monoclinic calcium gallate, (100) slab, terminated by O over Ca, from the bulk band edges; HSE; electron affinity 2.91 eV
disilicon dinitride oxide (Si2ON2) (Cmc2_1), Si-site Al (Al_Si); DD-RSH-CAM (remark: further charges may be stable); trap level Et − Ev (0/−) 1.91 eV; trap depth Ec − Et (0/−) 6.22 eV
FeTa3S6 (P6_322), (10-11) slab, terminated by Ta over S, S, Ta, S, S, Ta, S, S, Ta, S and Fe; r²SCAN; workfunction 4.43 eV
MnRhAs (P-62m), (10-10) slab, terminated by Mn over As; r²SCAN; sphere-integrated magnetisation of the outermost manganese atoms 4.05 μB
tin(II) telluride (SnTe) (Pnma), Te-site I (I_Te); r2SCAN+rVV10 with HSE06 band edges; trap level Et − Ev (+/0) 0.46 eV; trap depth Ec − Et (+/0) 0.00 eV
Cd2BeO3 (Cmc21), C on O's site, site 8b at 0.14 0.19 0.55, in the growth that favours it most; r2SCAN with HSE06 band edges (remark: further charges may be stable); formation energy (charge +4, Fermi level at VBM) -2.87 eV
Fe3AlC (R-3m), (10-11) slab, terminated by FeAl over Fe2C; r²SCAN; workfunction 4.53 eV
D024 TiPd3 (P63/mmc); r²SCAN; volume per atom 14.8 Å³/atom [experiment: TiPd3 (Pm-3m): volume 13.94 Å³/atom (diffraction)]
rubidium molybdenyl iodate (RbMoO3(IO3)) (Pna2_1), H interstitial (H_i); r2SCAN with HSE06 band edges; ZPL energy for hole capture by the 0 charge state 2.70 eV; relaxation energy E_rel (hole capture, initial charge 0) 0.88 eV; emission maximum assuming radiative hole capture by a center of charge 0 1.82 eV; emission FWHM at 300 K for hole capture in charge state 0 0.71 eV
Fe3NiN (Pm-3m), (111) slab, terminated by half a plane of N over Fe3Ni; r²SCAN; shift of the outer N atoms toward the vacuum, relative to the slab midplane 0.05 Å
YNiIn2 (Cmcm), (001) slab, terminated by In over YNi; r²SCAN; workfunction 4.15 eV
MnTe2S6 (C2/m), (10-1) slab, terminated by S over Te; r2SCAN+rVV10; calculated surface band gap 0.14 eV
LaY2Cu2Al7 (R-3m), (01-12) slab, terminated by CuAl2 over Y; r²SCAN; surface formation energy 1.41 J/m²
m-hafnia, Sn–Ba complex (Sn_Hf–Ba_Hf); r²SCAN (remark: the host may rearrange around Ba_Hf–Sn_Hf(0)); trap level Et − Ev (0/−) 0.75 eV
KAlTe2 (I4/mcm), (100) slab, terminated by Te over KAl; r2SCAN+rVV10; average surface stress (fxx + fyy)/2 (positive in tension) 0.3 N/m
La3AgSiS7 (P6_3), S-site N (N_S), site 6c at 0.12 0.59 0.77; r2SCAN with HSE06 band edges; trap level Et − Ev (+/−) 0.81 eV; trap depth Ec − Et (+/−) 1.99 eV
Ta2CN (P4/mmm), (001) slab, terminated by TaN over TaC and, on the other side, terminated by TaC over TaN; r²SCAN; average surface energy 1.48 J/m²; isotropic part of the mean tensile surface stress 5.1 N/m
Ba3Bi2TeO9 (P-3c1), (10-10) slab, terminated by O over BaBi; r²SCAN; average surface stress (fxx + fyy)/2 (positive in tension) 0.7 N/m
Ga2Si2O7 (P2_1/c), Si-on-Ga antisite defect (Si_Ga); DD-RSH-CAM (remark: further charges may be stable); trap level Et − Ev (+/0) 6.90 eV; trap depth Ec − Et (+/0) 1.12 eV
ZnIn2F4 (P2_1/m); r2SCAN+rVV10; E_above_hull 119 meV atom⁻¹; cohesive energy 3.59 eV per atom; density 5.35 g/cm^3
CuNiO2 (C2/m), (11-2) slab, terminated by O over CuNi; r2SCAN+U; shift of the outer O atoms toward the vacuum, relative to the slab midplane -0.02 Å
Ag2CdSiSe3S (Cm), S-site F (F_S); r2SCAN+rVV10 with HSE06 band edges (remark: further charges may be stable); trap level Et − Ev (+/−) 0.92 eV; trap depth Ec − Et (+/−) 0.59 eV
ScPtBi (F-43m), (100) slab, terminated by half a plane of Pt over ScBi; r²SCAN; shift of the outer Pt atoms toward the vacuum, relative to the slab midplane -0.48 Å
MgCd2ZnO4 (Imma), O vacancy, site 8i at 0.23 0.25 0.49, in the growth that favours it most; r2SCAN with HSE06 band edges (remark: further charges may be stable); defect formation energy E^f for a mid-gap Fermi level -0.46 eV